Computed values

Formula & Symmetry & Case & Theory & Remark & Result & expt. \\
\hline
Cd8S7Se & P3m1 & +1.5% uniaxial strain along [1-100] & DFT (LDA) & - & volume 24.5 Å³/atom & - \\
TaWS$_4$ & - & nanosheet, ε$_{biax}$ = +3.6% in plane & PET-OMat-S (machine-learned potential) & - & energy relative to the unstrained cell 38.08 meV/atom; mean in-plane stress, positive in tension 5.156 N/m & - \\
CaSrTi$_2$O$_6$ & #38 & ε$_{biax}$ = -3% in the (001) plane, all other strains zero & DFT (r2SCAN) & doubtful & energy relative to the unstrained cell 31.24 meV/atom & - \\
K$_4$ZrCO$_6$ & #44 & - & DFT (r2SCAN) & - & electron effective mass 0.59 m_e & - \\
Cs$_2$AgAlI$_6$ & #123 & - & DFT (PBE) & - & formation energy -0.99 eV/atom & - \\
ZrMoO$_5$ & #107 & P = 4 GPa & DFT (LDA) & doubtful & hole mass (harmonic mean over directions) 1.475 m_e & - \\
ordered Sc$_{0.5}$Al$_{0.5}$N & #123 & (110) in-plane biaxial strain of -2% & DFT (PBE) & - & volume 9.9 Å³/atom & - \\
RbCdF$_3$ (rubidium cadmium trifluoride) & #221 & - & WC & doubtful & hole mass (harmonic mean over directions) 0.928 m_e & - \\
Sr$_3$P$_4$ & #43 & - & DFT (r2SCAN) & doubtful & hole mass (harmonic mean over directions) 1.290 m_e & - \\
Ba$_2$ZnTeO$_6$ & #225 & - & PET-OMAD-S (machine-learned potential) & - & lowest optical phonon at the zone centre (negative if imaginary) 77.69 cm⁻¹ & - \\
SrMg$_4$Si$_3$ & #123 & - & PET-OMAD-S (machine-learned potential) & - & bulk modulus 52 GPa & - \\
ordered Hf$_{0.25}$Ti$_{0.75}$O$_2$ & #8 & - & MACE-MPA-0+D3(BJ) (machine-learned potential) & - & volume 12.7 Å³/atom & - \\
zincblende Si$_{0.5}$Ge$_{0.5}$ & - & - & GFN1-xTB (tight binding) & - & calculated band gap 0.34 eV & Si0.5Ge0.5 (alloy, amorphous): optical gap 1.43 eV (film, hydrogenated a-Si,Ge:H, about 50 at.% Ge, magnetron sputtered, Tauc plot) \\
In$_6$Se$_5$S & - & nanosheet, ε$_{biax}$ = -2.4% in plane & DFT (PBEsol) & - & electron affinity 4.13 eV & - \\
AuNiB & Pmn21 & - & WC & - & density of states within about 0.2 eV of the Fermi level 0.185 states/eV per atom & - \\
MgTa$_2$O$_6$ (magnesium tantalate) & #113 & - & DFT (LDA) & - & hole mass (harmonic mean over directions) 1.998 m_e & - \\
6H-zinc sulphide & #186 & ε$_{biax}$ = -4.5% in the (0001) plane, all other strains zero & PBE+D3(BJ)+U & - & electron effective mass 0.20 m_e & unstrained ZnS (hexagonal (C6v)): electron mass 0.28 m_e (single crystal) \\
β-germanium(IV) nitride & - & uniaxial strain ε = +1.5% along [0001] & DFT (PBEsol) & - & electron effective mass 0.23 m_e & - \\
cubic KTO & - & (001) in-plane biaxial strain of -2% & DFT (PBE) & - & calculated smallest direct gap 2.760 eV & unstrained KTaO3 (Pm-3m): smallest direct gap 4.15 eV (295 K, spectroscopic ellipsometry) \\
ordered KBr$_{0.5}$I$_{0.5}$ & #123 & +2.25% shear deformation between [100] and [001] & WC & - & calculated smallest direct gap 3.263 eV & - \\
MnSnO3 & R3c & +2% biaxial strain in the (0001) plane, other dimensions held & SevenNet-l3i5 (machine-learned potential) & - & energy relative to the unstrained cell 11.42 meV/atom; mean in-plane stress, positive in tension 7.169 GPa & - \\
Ca$_2$SbF & #123 & - & SevenNet-0 (machine-learned potential) & without LO-TO splitting & highest zone-center phonon 186 cm-1 & - \\
ZrReS$_4$ & #187 & (0001) in-plane biaxial strain of -1% & PBE+D3(BJ) & - & lattice constant a 3.345 Å; lattice constant c 11.78 Å; density 5.902 g/cm³; mean distance to the nearest neighbour 2.468 Å; shortest distance from Zr to its first shell of neighbours 2.527 Å; longest distance from Zr to its first shell of neighbours 2.527 Å & - \\
Ba$_4$HfZrTi$_2$O$_{12}$ & #38 & (100) in-plane biaxial strain of -1% & DFT (PBE) & - & volume 14.0 Å³/atom & - \\